Calculated properties

- cubic diamond (carbon): GW (G0W0 from LDA) calculated bandgap 5.62 eV [experiment: band gap 5.45 eV (diamond)]
- Zr2VWS8, sheet: LDA (remark: not the ground state) vacuum work function 5.71 eV
- Fe3Mn4O12Pr (Im-3): PBE+U formation energy per atom -2.01 eV atom⁻¹
- FeSe (iron selenide) (Cmme), +1% isotropic strain within the (001) plane: rev-vdW-DF2 longest Fe–X distance (X = first-shell neighbor) 2.616 Å, strain component in the direction normal to (001) -0.983 %
- Cd2Ta2O7 (Fd-3m), +3% biaxial strain in the (001) plane: GGA-PBE E_strained − E_unstrained 18.04 meV/atom, average in-plane normal stress (+ tensile, − compressive) 7.681 GPa
- NiCu2Al (F-43m): r²SCAN near-Fermi-level density of states (DOS, window half-width ≈ 0.2 eV) 0.386 states/eV per atom, avg. Fermi velocity vF 8.376 10⁵ m/s
- AsP (Cmc21): r²SCAN calculated bandgap 0.25 eV [experiment: AsP (alloy, Cmce): band gap 0.23 eV (FTIR absorption)]
- Fe2Pt3Co3 (P4mm), +1.6% biaxial strain in the (001) plane: GGA-PBEsol near-Fermi-level density of states (DOS, window half-width ≈ 0.2 eV) 0.887 states/eV per atom, spin polarisation near the Fermi level -41.69 %, maximum atom-resolved spin moment 2.918 Bohr magnetons, average in-plane normal stress (+ tensile, − compressive) 4.270 GPa
- δ-MoN (P63mc), -2% biaxial strain in the (0001) plane: GGA-PBE unit-cell edge length a 5.638 Å, lattice parameter c 5.730 Å, ρ_calc 9.260 g/cm3, ⟨dNN⟩ 2.139 Å, minimum first-shell distance around Mo 2.122 Å, longest Mo–X distance (X = first-shell neighbor) 2.216 Å [experiment: unstrained MoN (hexagonal, N superlattice, P63mc): a = 5.725, c = 5.608 Å; unstrained MoN (phase not stated): density 9180 kg/m³]
- ScCu2GaO4 (P-3m1), +1.6% uniaxial strain along [0001], other dimensions held: GW (G0W0 from PBE) calculated lowest direct bandgap 2.700 eV
- AlN3Zr4 (P63/mmc): GGA-PBEsol (remark: doubtful: it includes the strain energy of another functional's geometry) formation energy per atom -1.78 eV atom⁻¹
- PbTe (Pm-3m): GFN1-xTB (tight binding) energy relative to the rock-salt phase 179.3 meV/atom
- SnSi4C3Ge2 (P3m1): GGA-PBE near-Fermi-level density of states (DOS, window half-width ≈ 0.2 eV) 0.204 states/eV per atom
- S5TaV (Pmm2): GGA-PBEsol (remark: doubtful: it relaxed to a cell whose proportions differ from the given one's by over 8%) formation energy per atom -0.57 eV atom⁻¹
- COTi2 (R-3m), +2% isotropic strain within the (11-20) plane: MACE-MPA-0 (machine-learned potential) E_strained − E_unstrained 10.18 meV/atom, average in-plane normal stress (+ tensile, − compressive) 7.716 GPa
- C14 Cr2Ti: GGA-PBEsol formation energy per atom -0.10 eV atom⁻¹
- B4CoFeMo4 (P4/m), +1% isotropic strain within the (110) plane: PW91 calculated bandgap 0.00 eV
- HfNb4C5 (R-3m): MACE-MPA-0 (machine-learned potential) atomic volume 11.6 A^3/atom
- cubic barium zirconate, +2.4% equibiaxial strain in (110), other strain components zero: rigid-ion Morse (force field) (remark: without LO-TO splitting) highest-frequency Γ mode without LO–TO splitting 748 cm^-1 [experiment: unstrained BaZrO3 (cubic perovskite, Pm-3m): highest zone-centre phonon 516 cm⁻¹ (single crystal, infrared reflectivity with Kramers-Kronig analysis)]
- TaWB2 (R-3m): PET-OMAD-S (machine-learned potential) lowest ω_opt(Γ) (< 0 if imaginary) 114.5 cm^-1
- Li7Pb2 (Cmmm): GGA-PBE ΘD (elastic) 259.3 K
- Al2PSb (P3m1), -1% axial strain in the [11-20] direction: r²SCAN electron band mass 0.18 m_e
- HfWTi2O8 (Pmm2): r²SCAN calculated bandgap 0.00 eV
- GeS4Sb2, ultrathin sheet, -0.5% in-plane biaxial strain: GGA-PBEsol (remark: doubtful) average in-plane stress (tensile positive) -0.730 N/m
- SiSn (Fm-3m): GGA-PBE near-Fermi-level density of states (DOS, window half-width ≈ 0.2 eV) 0.546 states/eV per atom, energy relative to the P-3m1 phase 92.73 meV/atom
- N2TaTi (Imm2): optB88-vdW shear sound speed (polycrystalline) 4.353 km/s, ΘD (elastic) 657.3 K
- PtZnZr4 (C2/m), +1% axial strain in the [100] direction: WC near-Fermi-level density of states (DOS, window half-width ≈ 0.2 eV) 0.694 states/eV per atom
- Si9Sn (Imm2), in the unit cell of GeSi9: GGA-PBEsol ⟨dNN⟩ 2.335 Å, average Sn-site bond length (4 nearest neighbors) 2.519 Å
- MgO6PbSc2 (Imm2): PBE+U calculated bandgap 0.59 eV
- AsPTa2 (Imm2), -2% isotropic strain within the (001) plane: rSCAN near-Fermi-level density of states (DOS, window half-width ≈ 0.2 eV) 0.117 states/eV per atom, E_strained − E_unstrained 16.39 meV/atom, average in-plane normal stress (+ tensile, − compressive) -7.954 GPa
- GeTiO4 (P63mc): GGA-PBE atomic volume 23.1 A^3/atom
- B1 titanium carbide: GGA-PBE (remark: without LO-TO splitting) highest-frequency Γ mode without LO–TO splitting 515 cm^-1